{"compound": "TaCu6Al5", "space_group": "No. 65", "system": "(001)-plane biaxial strain: +2.4%", "method": "r²SCAN", "volume [Å³ per atom]": 13.5}
{"compound": "V7Ir", "space_group": "No. 139", "method": "PBEsol", "elastic stiffness coefficient c33 [GPa]": 368.5, "elastic stiffness coefficient c44 [GPa]": 65.35, "Voigt-Reuss-Hill Poisson ratio ν_VRH": 0.341, "longitudinal wave speed c_L in a polycrystal [km/s]": 6.187, "transverse elastic wave velocity in the polycrystal [km/s]": 3.039, "θ_D from elastic constants [K]": 432.9}
{"compound": "VRu3", "space_group": "No. 221", "method": "optB88-vdW", "ΔE_f [eV per atom]": -0.10}
{"compound": "Mo4WAl", "space_group": "No. 12", "system": "(001)-plane biaxial strain: -1%", "method": "r²SCAN", "D(E) averaged from about 0.2 eV below to about 0.2 eV above E_F [states/eV per atom]": 0.510, "E(ε) − E(0) [meV per atom]": 4.366, "mean in-plane stress σ_∥ (positive = tensile) [GPa]": -4.620}
{"compound": "TaW5Mo", "space_group": "No. 42", "method": "r2SCAN+SOC", "D(E) averaged from about 0.2 eV below to about 0.2 eV above E_F [states/eV per atom]": 0.381}
{"compound": "TlAlPo2", "space_group": "No. 140", "system": "biaxially strained by +4.5% in the (001) plane, cell otherwise fixed", "method": "LDA", "remark": "doubtful: the gap is so narrow that the bands may be crossed or inverted", "calculated E_g (direct) [eV]": 0.127}
{"compound": "Ga3Al3As2Sb4", "space_group": "No. 156", "system": "(10-10)-plane biaxial strain: -1.6%", "method": "r²SCAN", "cell length c [Å]": 20.65, "D_calc [g/cc]": 4.821, "nearest-neighbor distance averaged over all atoms [Å]": 2.544, "shortest As–X distance (X in the first shell) [Å]": 2.442, "largest As–ligand distance in the first coordination shell [Å]": 2.564, "strain component in the direction normal to (10-10) [%]": 1.044}
{"compound": "post-perovskite Fe2O3", "space_group": "No. 63", "system": "(001)-plane biaxial strain: -2.4%", "method": "PBEsol", "D(E) averaged from about 0.2 eV below to about 0.2 eV above E_F [states/eV per atom]": 0.765, "degree of spin polarisation around E_F [%]": -83.00, "maximum local spin moment [μB]": 3.685, "experiment": "unstrained Fe2O3 (α, R-3c): ordered moment = 4.9 μB (for Fe, 4.2 K)"}
{"compound": "Al6TeSe2S3", "space_group": "No. 156", "method": "rev-vdW-DF2", "calculated E_g (direct) [eV]": 0.987}
{"compound": "Cs2TeO2F4", "space_group": "No. 139", "system": "P = 3 GPa", "method": "vdW-DF3-opt1", "calculated band gap [eV]": 3.34}
{"compound": "UAu2", "space_group": "No. 65", "method": "PBEsol+SOC", "D(E) averaged from about 0.4 eV below to about 0.4 eV above E_F [states/eV per atom]": 1.534, "maximum local spin moment [μB]": 2.206, "maximum absolute local orbital moment [μB]": 1.450, "experiment": "UAu2 (P6/mmm): ordered moment = 1 μB (for U, 2 K, magnetometry and neutron diffraction)"}
{"compound": "C7H8N4Se", "space_group": "No. 4", "method": "rMGGAC", "remark": "doubtful", "m_e* [mₑ]": 5.79}
{"compound": "MgCu2SiS2TeSe", "space_group": "No. 8", "system": "Cm atomic arrangement with 67% mixed pairs", "method": "DD-PBE0", "calculated band gap [eV]": 1.82}
{"compound": "ScRu2BP", "space_group": "No. 63", "method": "MACE-MPA-0 (machine-learned potential)", "remark": "without LO-TO splitting", "highest phonon wavenumber at q = 0 (without LO–TO splitting) [cm-1]": 862}
{"compound": "Ca4HfPtO8", "space_group": "P2/m", "system": "-1.5% biaxial strain in the (010) plane", "method": "r²SCAN", "median energy of optical excitations [eV]": 8.257, "E(ε) − E(0) [meV per atom]": 5.472, "mean in-plane stress σ_∥ (positive = tensile) [GPa]": -4.308}
{"compound": "FeN", "space_group": "No. 216", "system": "fixed ZnN cell", "method": "PBEsol", "net magnetic moment μ [μB/atom]": 0.00}
{"compound": "ScAuP2Se6", "space_group": "No. 163", "method": "r2SCAN+D3(BJ)", "m_e* [mₑ]": 0.31}
{"compound": "Sr2CdPBi", "space_group": "No. 11", "method": "PBEsol", "volume [Å³ per atom]": 31.8}
{"compound": "Mn5Co6Si", "space_group": "Immm", "system": "+4.5% biaxial strain in the (001) plane", "method": "MACE-MPA-0 (machine-learned potential)", "E(ε) − E(0) [meV per atom]": 47.59, "mean in-plane stress σ_∥ (positive = tensile) [GPa]": 13.17}
{"compound": "BaNa2GeSSe3", "space_group": "No. 8", "system": "(001)-plane biaxial strain: +2%", "method": "HSE06", "largest Se–ligand distance in the first coordination shell [Å]": 2.372, "strain component in the direction normal to (001) [%]": -1.972}
{"compound": "ScAuSn", "space_group": "No. 62", "method": "OFR2", "D(E) averaged from about 0.4 eV below to about 0.4 eV above E_F [states/eV per atom]": 0.587, "structural energy difference relative to the P-62m form [meV per atom]": 18.40}
{"compound": "Ti3Ru", "space_group": "Fm-3m", "system": "at 5 GPa", "method": "r²SCAN", "D(E) averaged from about 0.2 eV below to about 0.2 eV above E_F [states/eV per atom]": 0.710, "mean carrier speed at the Fermi energy [10⁵ m/s]": 4.178, "degree of spin polarisation around E_F [%]": -0.13, "maximum local spin moment [μB]": 1.228}
{"compound": "KBaHgSb", "space_group": "No. 215", "method": "r²SCAN", "cell length a [Å]": 8.358, "D_calc [g/cc]": 5.675, "nearest-neighbor distance averaged over all atoms [Å]": 3.569}
{"compound": "Na4UO5", "space_group": "No. 87", "system": "+0.75% uniaxial strain parallel to [001]", "method": "PBEsol", "lowest zone-centre optic mode frequency (negative when imaginary) [cm-1]": 110.2, "average high-frequency dielectric constant": 3.523, "isotropically averaged refractive index n(λ → ∞)": 1.877, "birefringence n_∥ − n_⊥ relative to the optic axis": 0.107}
{"compound": "beta-Zn2V2O7", "method": "HSE06", "calculated E_g (direct) [eV]": 4.188, "harmonic average of the effective mass of holes over crystal directions [mₑ]": 1.883}
{"compound": "Bi2Ge2S7", "space_group": "C2/m", "method": "LAK", "calculated E_g (direct) [eV]": 1.206}
{"compound": "Fe3Ni", "space_group": "No. 166", "method": "EAM (force field)", "shear modulus (VRH average) [GPa]": 64.42, "VRH Young's modulus [GPa]": 170.6, "elastic stiffness coefficient c11 [GPa]": 282.3, "elastic stiffness coefficient c12 [GPa]": 115.7, "elastic stiffness coefficient c13 [GPa]": 86.65, "elastic stiffness coefficient c33 [GPa]": 312.2}
{"compound": "MnGa2Se4", "space_group": "No. 82", "system": "+0.5% uniaxial strain parallel to [001]", "method": "LDA", "net magnetic moment μ [μB/atom]": 0.71}
{"compound": "SnV2S5Te", "space_group": "P3m1", "method": "SevenNet-0 (machine-learned potential)", "remark": "doubtful: it includes the strain energy of another functional's geometry", "ΔE_f [eV per atom]": -0.49}
{"compound": "LiMnAs", "space_group": "No. 129", "method": "LDA", "remark": "not the ground state; doubtful: it includes the strain energy of another functional's geometry", "ΔE_f [eV per atom]": -0.22}
{"compound": "C17H15NO4", "space_group": "No. 1", "method": "HSE06+D3(BJ)", "calculated E_g (direct) [eV]": 3.380}
{"compound": "BaTi2O5", "space_group": "Pnma", "system": "+0.8% uniaxial strain along [010]", "method": "rigid-ion Morse (force field)", "volume [Å³ per atom]": 13.8, "experiment": "unstrained BaTi2O5 (C2): volume = 12.70 Å³/atom (293 K, diffraction)"}